Calculated properties

With r2SCAN+rVV10, we obtain for Bi2Br2O4Pb (space group I4/mmm) a volume per atom of 18 A^3/atom.
Calculations on LiTlO (space group P3m1) with rev-vdW-DF2 yield a volume per atom of 16 A^3/atom.
Calculations on CsMo3Te6 (space group P2_1/m) with r2SCAN+rVV10 yield a volume per atom of 33 A^3/atom.
Experimentally, AgSbTe2 (P4/mmm) has a volume of 27.91 Å³/atom (293 K, diffraction). With r²SCAN, we obtain for D4 silver antimony telluride a volume per atom of 28 A^3/atom.
With r2SCAN+rVV10, we obtain for Br3Cu2Rb (space group Cmcm) a volume per atom of 27 A^3/atom.
With r²SCAN, we obtain for AcMgZn2 (space group Fm-3m) a volume per atom of 24 A^3/atom.
In the lab, SrI2 (Pbca) shows a volume of 41.18 Å³/atom (diffraction). With vdW-DF3-opt2, we obtain for strontium iodide (space group Pnnm) a volume per atom of 46 A^3/atom.
With r2SCAN+rVV10, we obtain for ordered Cs0.5Rb0.5KPt (space group P-3m1) a volume per atom of 31 A^3/atom.
Calculations on TiNbAs (space group P4/nmm) with r²SCAN yield a volume per atom of 16 A^3/atom.
With GGA-PBE, we obtain for InNb3SnTa3 (space group R3) a volume per atom of 19 A^3/atom.
Calculations on Ba4O5Pb (space group I4) with r2SCANh yield a volume per atom of 21 A^3/atom.
Calculations on S3ScY (space group Pnma) with r²SCAN yield a volume per atom of 21 A^3/atom.
With r²SCAN, we obtain for Mn3Sn2Ge (space group P6/mmm) a volume per atom of 18 A^3/atom.
With r²SCAN, we obtain for CoF6Rh (space group R-3) (no spin) a volume per atom of 11 A^3/atom.
With r²SCAN, we obtain for B19 MoRh (space group Pmma) a volume per atom of 14 A^3/atom.
With HSE06, we obtain for AgBaLiS2 (space group I-4m2) a volume per atom of 22 A^3/atom.
With r²SCAN, we obtain for Fe2KTe3 (space group P2_1/m) a volume per atom of 32 A^3/atom.
With r2SCAN+U, we obtain for Fe4Li5O9 (space group C2/m) a volume per atom of 9 A^3/atom.
As measured, BiScO3 (C2) has a volume of 13.73 Å³/atom (diffraction). With r²SCAN, we obtain for bismuth scandate (space group R3c) a volume per atom of 14 A^3/atom.
Calculations on CsRuBr6 (space group R-3m) with r2SCAN+rVV10 yield a volume per atom of 35 A^3/atom.
Calculations on BeHF (space group Pmna) with r2SCAN+rVV10 yield a volume per atom of 11 A^3/atom.
Calculations on Ba2FeLaS5 (space group Fmmm) with r²SCAN yield a volume per atom of 26 A^3/atom.
Calculations on Ir4Te9Zn3 (space group R3) with r²SCAN yield a volume per atom of 25 A^3/atom.
Calculations on LiTlS2 (space group Pna21) with r2SCANh yield a volume per atom of 24 A^3/atom.